First-principles data

| crystal | case | experiment | theory | volume [Å³/atom] |
|---|---|---|---|---|
| rock-salt BaTe | at 2 GPa | BaTe (Fm-3m) at ambient pressure: volume = 42.62 Å³/atom (diffraction) | PBEsol | 40 |